Calculated properties

compound; space group; expt.; theory; remark; result
rutile MnF₂; -; volume 13.11 Å³/atom (diffraction); r2SCANh; -; mean atomic volume 13.0 Å3/atom
AlTi₄N₃; P6₃/mmc; highest zone-centre phonon 596 cm⁻¹ (highest Raman-active mode, E1g, Raman spectroscopy); AM05; without LO-TO splitting; highest optical phonon frequency at Γ 622 1/cm
WB₄; P6₃/mmc; -; r2SCAN+rVV10; -; "unit-cell edge length a 2.946 Å; lattice parameter c 10.949 Å"
Heusler Mn₂VAl; -; ordered moment 1.5 μB (L21, for Mn, 298 K, neutron powder diffraction), ordered moment 0.9 μB (for V, by neutron diffraction); PBE+D3; -; "spin moment per Mn atom 1.33 Bohr magnetons; spin moment per V atom 0.67 Bohr magnetons"
rocksalt ZrC; Fm3̄m; -; HSE06+D3; -; calculated energy gap 0.00 eV
M'-YTaO₄; -; volume 12.25 Å³/atom (diffraction); rVV10; -; mean atomic volume 12.6 Å3/atom
ScRh3; Pm-3m; -; MS2; -; magnetic moment per atom 0.00 μ_B/atom
Mg₇Si₄O₁₄(OH)₂; C2; -; revPBE+D3; in the model cell's axes, which needn't be the real crystal's; "elastic stiffness c11 253 GPa; elastic stiffness c12 64.9 GPa; elastic stiffness c13 86.6 GPa; elastic stiffness c33 274 GPa; elastic stiffness c44 88.6 GPa; elastic stiffness c66 81.8 GPa"
CsCl-type CsBr; -; zone-centre TO phonon 74 cm⁻¹ (CsCl structure, 300 K, inelastic neutron scattering); PET-OMAD, harmonic, on a structure that the potential relaxed and DFT didn't; -; ωTO(Γ) 67.3 1/cm
CeRhAs; Pnma; bulk modulus 70 GPa (250 K, synchrotron powder XRD in a diamond anvil cell to 2.5 GPa); DFT-PBE; -; bulk modulus K 103 GPa
TiBr₂; P3̄m1; -; B3LYP; it relaxed far from the starting structure; calculated energy gap 3.03 eV
Ru2VSi; Fm-3m; -; RPBE; -; E_form -0.55 eV/atom
Ba6BiB3S12; P21/c; -; PBE+D3; -; E_form -1.50 eV/atom
Ag₂Mo₂O₇; P1̄; band gap 2.63 eV (diffuse reflectance); HSEsol; -; calculated energy gap 3.15 eV
URu₂Si₂; I4/mmm; a = 4.121 Å (ThCr2Si2 type); PBE0; -; "unit-cell edge length a 4.157 Å; lattice parameter c 9.526 Å"
Sn4As3; R-3m; -; revPBE; -; E_form -0.03 eV/atom